We ran HSE06 on Cd1 Hg1 S4 Se2 Zn4 in Cm and found that its theoretical E$_{gap}$ is 1.8 eV.
When Pt5 Rh1 in P4/mmm is calculated with optB88-vdW, the volume per atom is 15 Å³/atom.
We ran PET-OMAD-S (machine-learned potential) on Ir3 Li3 Si2 Sn1 Ti3 in Imm2 (+1.5% (100) biaxial strain) and found that its volume per atom is 14 Å³/atom.
When Hg3 S5 Se3 Zn5 in P3m1 (+1.2% (0001) biaxial strain) is calculated with HSE06, the theoretical E$_{gap}$ is 0.8 eV.
We ran r2SCAN on Ca1 Se2 Sn1 in R-3m and found that its E$_f$ is -1.3 eV atom⁻¹.
We ran rVV10 on InGa3TeSeS2 in Cm and found that its Voigt–Reuss–Hill shear modulus is 14.49 GPa, its Young's modulus (Voigt–Reuss–Hill average) is 37.08 GPa, its maximum zone-centre phonon frequency ω$_{max}$ of the modelled cell is 304.8 cm⁻¹, its enthalpy of mixing ΔH$_{mix}$ from the Cm end members Ga$_4$TeSeS$_2$ and In$_4$TeSeS$_2$ is 17.31 meV atom⁻¹ and its ν (Hill average) is 0.280.
When BeMgGeTe4 in I-4 is calculated with PET-MAD-S 1.6 (machine-learned potential) (remark: without LO-TO splitting), the highest-frequency Γ mode without LO–TO splitting is 425 cm⁻¹.
When BaPdAlSi2 in I4mm is calculated with HSE06, the density of electronic states g(E) within roughly 0.2 eV on either side of the Fermi level is 0.288 states/eV per atom, the Voigt–Reuss–Hill shear modulus is 46.32 GPa, the Young's modulus (Voigt–Reuss–Hill average) is 115.6 GPa, the elastic stiffness c11 is 142.3 GPa, the elastic stiffness c12 is 43.43 GPa and the elastic stiffness c13 is 47.25 GPa.
We ran PBEsol on In1 Ir1 Mg1 Zr1 in F-43m (+1.5% (001) biaxial strain) and found that its theoretical direct gap E$_g$,dir is 1.275 eV.
Measurements on CoPdO2 (R-3m) find a band gap of 0 eV (a metal, no gap). When delafossite CoPdO$_2$ is calculated with HISS+SOC, the theoretical E$_{gap}$ is 0.0 eV.
We ran HSE06 on Ca1 Cd5 in P6/mmm and found that its density of electronic states g(E) within roughly 0.2 eV on either side of the Fermi level is 0.386 states/eV per atom.
When Cu4 S1 Se7 Sn2 Zn2 in P1 is calculated with r2SCAN, the volume per atom is 23 Å³/atom.